* ordered W<sub>0.75</sub>Mo<sub>0.25</sub>SSe [Cm, No. 8], +0.8% biaxial strain in the (100) plane: SevenNet-l3i5+D3(BJ) (machine-learned potential) volume 19 Å³/atom
* NbNiCo<sub>2</sub> [P4/mmm, No. 123]: DFT-PBEsol density of states within about 0.2 eV of the Fermi level 0.677 states/eV per atom, mean Fermi velocity 2.417 10⁵ m/s, spin polarisation near the Fermi level -50.10 %, largest spin moment on one atom 0.378 μB, Drude plasma energy (mean over directions) 3.838 eV, Drude plasma energy (in the basal plane) 3.959 eV
* BP [P-6m2]: rev-vdW-DF2 density 2.176 g/cm³, mean distance to the nearest neighbour 1.853 Å, lattice constant a 3.210 Å, lattice constant c 7.147 Å, mean distance from the P site to its 3 nearest neighbours 1.853 Å; vs measured: BP (cubic, F-43m): density = 2.97 g/cm³
* CdSnO<sub>3</sub> [C2/m, No. 12], -3% biaxial strain in the (001) plane, other dimensions held: DFT-PBE mean electron mass 0.19 m_e
* cubic PbHfO<sub>3</sub>, started as Pmmm: DFT (r2SCAN) calculated band gap 2.9 eV; vs measured: PbHfO3 (perovskite, Pbam): band gap = 3.4 eV (optical measurement)
* PtZnSi [F-43m], on the lattice of PtCdSi: DFT (r2SCAN) mean distance to the nearest neighbour 2.639 Å, mean distance from the Zn site to its 4 nearest neighbours 2.639 Å
* BaPbZr2O6 [I-42m]: MACE-MPA-0 (machine-learned potential) lowest optical phonon at the zone centre (negative if imaginary) -67.89 cm⁻¹
* SrRuO<sub>2</sub>S [P4/mmm, No. 123]: MACE-MPA-0 (machine-learned potential) lowest optical phonon at the zone centre (negative if imaginary) -179.9 cm⁻¹
* ordered In<sub>0.5</sub>Ga<sub>0.5</sub>P<sub>0.5</sub>As<sub>0.5</sub> [Pm, No. 6], +2.4% biaxial strain in the (100) plane, other dimensions held: DFT-PBEsol energy relative to the unstrained cell 11.65 meV/atom, mean in-plane stress, positive in tension 3.282 GPa
* CdIn<sub>2</sub>Se<sub>4</sub> [Fmm2, No. 42]: HSEsol calculated band gap 1.5 eV; vs measured: CdIn2Se4 (P-42m): band gap = 1.55 eV (photocurrent spectral response in a photoelectrochemical cell)
* GaAlO<sub>3</sub> [Cm, No. 8]: DFT (r2SCAN) calculated smallest direct gap 4.093 eV; vs measured: GaAlO3 (alloy, R-3c): band gap = 6.45 eV (film, XPS energy-loss onset)
* NbV [Cmmm, No. 65], +1.2% biaxial strain in the (010) plane: DFT-PBEsol volume 15 Å³/atom